DFT results

LDA run on trigonal CaAl2C2 (No. 164) finished: volume = 12.5 Å³/atom
PBEsol run on orthorhombic W2Ni (No. 65) finished: volume = 13.9 Å³/atom
LDA run on monoclinic Tl2HSBr (No. 11) finished: volume = 24.1 Å³/atom
MS1 run on trigonal PdTe2 (No. 164), +2% axial strain in the [11-20] direction finished: volume = 24.1 Å³/atom; vs measured: unstrained PdTe2 (P-3m1): volume 23.90 Å³/atom (113 K, diffraction)
MACE-MPA-0 (machine-learned potential) run on cubic TaOs2In (No. 225) finished: volume = 16.2 Å³/atom
PBEsol run on rhombohedral Li3NbSe3Te (No. 160) finished: volume = 30.8 Å³/atom
PBEsol run on monoclinic Na2BeGeSe2S2 (No. 5) finished: volume = 22.0 Å³/atom
r²SCAN+D3(BJ)-ATM run on Y2C electride (R-3m), +0.8% biaxial strain in the (0001) plane finished: volume = 23.2 Å³/atom; vs measured: unstrained Y2C (R-3m): volume 22.71 Å³/atom (diffraction)
r²SCAN+D3(BJ) run on tetragonal LiHg2AlSe4 (No. 82) finished: volume = 25.5 Å³/atom
OFR2 run on rhombohedral MgZn3S2Te2 (No. 160) finished: volume = 24.4 Å³/atom
r²SCAN run on Ca4ZnO5 (I4) finished: volume = 13.0 Å³/atom
r²SCAN run on cubic ZnTiIrGa (No. 216) finished: volume = 14.4 Å³/atom